First-principles data

[DFT (r2SCAN)] Bi17 Ir1 O36 Y6 (#1): total magnetic moment per atom = 0.00 μB per atom
[hybrid DFT (HSE06)] orthorhombic germanium(II) sulfide: calculated electronic band gap = 1.69 eV; vs experimental value: band gap 1.56 eV (orthorhombic layered alpha-GeS, 300 K, optical absorption)
[DFT (r2SCAN)] Zr4RhGa (I422): bulk elastic modulus = 126 GPa
[r²SCAN+rVV10] PbLa4Se3 (I4/mmm): crystallographic density D_x = 6.86 g/cc, formation energy with respect to competing phases = 1 meV atom⁻¹, atomisation energy per atom = 5.43 eV atom⁻¹, DOS at the Fermi level = 0.41 per eV per atom
[r²SCAN+rVV10] A15 Ta₃Sn: total magnetic moment per atom = 0.00 μB per atom
[the study of a defect (r²SCAN, against HSE06's band edges)] barium tetragermanate-type BaSi₄O₉ (#150), interstitial Ni: energy of formation of the defect with the Fermi energy at the gap centre, in the growth limit that favours it = 2.75 eV, interstitial formation energy at mid-gap (elemental reference) = 2.75 eV
[r²SCAN+rVV10] S1 Sb3 Zr5 (#193): total magnetic moment per atom = 0.00 μB per atom
[hybrid DFT (HSE06)] Hg3 Mg1 S4 (#215): calculated electronic band gap = 1.37 eV
[DFT (r2SCAN)] Ca7 O32 Sn16 Tc1 (#8): E_f = -1.97 eV atom⁻¹
[DFT (r2SCAN)] B2 Be1 Co5 Ti2 (#127): shear modulus = 140 GPa, elastic modulus = 346 GPa
[DFT (r2SCAN)] Gd2 In1 Ni2 (111) surface (#65): surface energy γ = 1.15 J m⁻²
[DFT (r2SCAN)] Cd1 Ti1 (#129): area fraction of {001} facets in the Wulff shape = 27.7 %
[DFT (r2SCAN)] Ti2Ge3 (Cmce): calculated electronic band gap = 0.00 eV
[r²SCAN+rVV10] Ag2 Th1 (0001) surface (#191): surface energy γ = 1.49 J m⁻²
[DFT (r2SCAN)] Sc2O2S (P63/mmc), (21-30) surface: surface energy γ = 1.14 J m⁻²
[r²SCANh] Y3Ni6Zn5 (Immm): mean atomic volume = 15.5 Å³ per atom
[DFT (r2SCAN)] C1 Nb3 P1 (130) surface (#63): surface energy γ = 1.56 J m⁻²
[hybrid DFT (HSE06)] Tm2TiO5 (Pnma) (remark: 4f levels left out): calculated electronic band gap = 5.20 eV
[DFT (r2SCAN)] Ir1 O4 Pd1 (#10): largest local moment = 0.43 μ_B, μ_0M_s = 0.00 T, magnitude of the spin polarization at the Fermi level = 0.00 %, min(E_non-FM) − E_FM = -33 meV per magnetic atom
[HSE06 with spin-orbit coupling where it matters, averaged at 300 K, over all directions] In1 S2 Sc1 (#194): ⟨m_h*⟩ (HSE06) = 0.30 m₀
[RPBE] Co2 Mg1 Ni2 Y1 (011) surface (#44): adsorption energy of atomic hydrogen at the GGA-RPBE level = -0.71 eV, RPBE adsorption energy of NH₂ = -1.10 eV, energy of adsorption of H minus that of NH₂ using the Hammer–Hansen–Nørskov revised PBE (RPBE) functional = 0.39 eV
[DFT (r2SCAN)] SrAlSiN3 (Pmc21): mean atomic volume = 12.2 Å³ per atom
[r²SCAN+U+rVV10] Cu1 F6 Li3 (#148): crystallographic density D_x = 3.36 g/cc, formation energy with respect to competing phases = 12 meV atom⁻¹
[hybrid DFT (HSE06)] Hf2 In1 N1 (#194): mean atomic volume = 16.8 Å³ per atom